Simulation summary

Calculations on InGaZnO4 [No. 160] (+1.5% isotropic strain within the (0001) plane) with HSE03 yield a calculated band-gap energy of 2.54 eV. Experimentally, unstrained InGaZnO4 (R-3m) has a band gap of 3.27 eV (powder, optical gap).